First-principles data

- stishovite (SiO2) in P42/mnm, at 1.5 GPa: HSE06@PBE calculated energy band gap 7.24 eV [observed: SiO2 (P42/mnm) at ambient pressure: optical gap = 8.75 eV (single crystal, 290 K, optical absorption threshold)]
- Mn3Fe9O16 in #25: PBE+U average volume per atom 11.5 A^3/atom